DFT results

tetragonal Fe$_2$BaP$_2$ (I4/mmm) / PET-OMat-S (machine-learned potential) / atomic volume: 18 Å³/atom; vs experiment: volume = 18.35 Å³/atom (diffraction)
monoclinic CdZnMg$_4$O$_6$ (Cm) / SevenNet-l3i5 (machine-learned potential) / atomic volume: 13 Å³/atom
monoclinic AlMgSi$_4$ (P2/m) / PBE / atomic volume: 19 Å³/atom
YNbO4 (Cmmm) / AM05 / atomic volume: 13 Å³/atom; vs experiment: YNbO4 (C2/c): volume = 12.36 Å³/atom (diffraction)
hexagonal ZnMgSe$_2$ (P6$_3$mc) / SevenNet-l3i5 (machine-learned potential) / atomic volume: 25 Å³/atom
AlSb / CHGNet 0.3.0+D3(BJ) (machine-learned potential) / atomic volume: 29 Å³/atom; vs experiment: volume = 28.86 Å³/atom (diffraction)
rhombohedral VTaLi$_2$O$_6$ (R3) / PET-MAD-S 1.6 (machine-learned potential) / atomic volume: 10 Å³/atom
rhombohedral Sc$_2$O$_3$ (R$\bar{3}$c) / PBE / atomic volume: 12 Å³/atom; vs experiment: Sc2O3 (Ia-3): volume = 11.96 Å³/atom (diffraction)